Within RPBE, K2IBr (space group P4/mmm) is found to have a reciprocal of the direction-averaged inverse hole effective mass of 1.523 m_0. TiNbN2 (space group P4/mmm) ((001) in-plane biaxial strain of -1.5%) was studied in PBEsol, where its volume per atom equals 9.9 Å³ per atom. Within PBE+D3(BJ), Hf3SSe5 (space group P3m1) (at 4 GPa) is found to have a lowest optical phonon frequency at Γ (imaginary shown as negative) of 29.90 cm^-1. Within PBEsol, Ruddlesden-Popper Ba2SnO4 (space group I4/mmm) is found to have a volume per atom of 16.4 Å³ per atom. Experimentally, it has a volume of 16.17 Å³/atom (diffraction). Within GLLB-SC, Rb2S3 (space group Cmc21) ((100) in-plane biaxial strain of +1%) is found to have a calculated band gap of 2.89 eV. PbTiO2S (space group P4/mmm) was studied in PBE, where its volume per atom equals 15.7 Å³ per atom. Within LAK, CeH3O3 (space group P63/m) is found to have a magnetic moment of 0.14 μB/atom. Within SevenNet-l3i5 (machine-learned potential), TaSbSe5 (space group Cmcm) is found to have a volume per atom of 44.2 Å³ per atom. Within r2SCAN, ordered Si0.5Sn0.5 (space group R-3m) is found to have an elastic stiffness c13 of 35.62 GPa, an elastic stiffness c33 of 129.0 GPa, an elastic stiffness c44 of 30.34 GPa, a ν (Hill average) of 0.285, an empirical-model Hv of 4.253 GPa and a longitudinal wave speed c_L in a polycrystal of 4.565 km s⁻¹. Within r2SCAN, W4S3Se4Te (space group P3m1) is found to have a calculated smallest direct gap of 0.805 eV. Cr3Hf2ZrN6 (space group Amm2) (at 4 GPa) was studied in SevenNet-0 (machine-learned potential), where its volume per atom equals 10.3 Å³ per atom. ZrPCl (space group P3m1) (+1.6% biaxial strain in the (0001) plane) was studied in PBE+D3(BJ) (remark: without LO-TO splitting), where its ω_max(Γ) equals 345 cm^-1. Al3PAs2 (space group I-4m2) was studied in LDA (remark: doubtful), where its electron effective mass m* equals 0.31 m_0. PdFe2Co (space group P3m1) was studied in MACE-MPA-0 (machine-learned potential), where its volume per atom equals 12.9 Å³ per atom. Within r2SCAN, α-NiS (space group P63/mmc) is found to have a mean density of states in a window of roughly ±0.2 eV centred on E_F of 0.657 states/eV per atom and an average Fermi velocity of 3.317 10⁵ m/s. BaInP (space group I41md) (at 1.5 GPa) was studied in PBEsol, where its ΔV/V equals -3.408 %.